How well do first-principles methods describe PbFI (P4/nmm)?

Lattice constant c
- calculated, rev-vdW-DF2: 8.943 Å
- calculated, PBEsol: 9.091 Å
- calculated, HSE06: 9.929 Å
- calculated, r2SCAN+rVV10: 8.879 Å
- lab: 8.77 Å
- lab: 8.81 Å (PbFCl type)
- lab: 8.8 Å (single crystal, single-crystal diffraction)

Volume
- calculated, vdW-DF3-opt2: 26.4 Å³/atom
- calculated, rev-vdW-DF2: 26.54 Å³/atom
- calculated, PET-OMAD-S (machine-learned potential): 26.44 Å³/atom
- calculated, PBEsol: 26.18 Å³/atom
- calculated, PBE: 30.01 Å³/atom
- calculated, optB86b-vdW: 26.49 Å³/atom
- calculated, r2SCAN+rVV10: 26.3 Å³/atom
- calculated, HSE06: 29.15 Å³/atom
- calculated, vdW-DF-cx: 25.95 Å³/atom
- calculated, r2SCAN: 27.73 Å³/atom
- calculated, r2SCAN+SOC: 27.69 Å³/atom
- calculated, MACE-MPA-0 (machine-learned potential): 29.39 Å³/atom
- calculated, LAK: 28.35 Å³/atom
- calculated, LDA: 24.72 Å³/atom
- lab: 26.33 Å³/atom (293 K, diffraction)

Lattice constant a
- calculated, PBEsol: 4.159 Å
- calculated, r2SCAN+rVV10: 4.217 Å
- calculated, HSE06: 4.204 Å
- calculated, rev-vdW-DF2: 4.22 Å
- calculated, r2SCAN: 4.218 Å
- calculated, PBE: 4.224 Å
- lab: 4.235 Å (PbFCl type)
- lab: 4.237 Å (single crystal, single-crystal diffraction)
- lab: 4.23 Å

Melting point
- calculated, r2SCAN: 637.1 K
- lab: 432 °C, or 705 K (incongruent)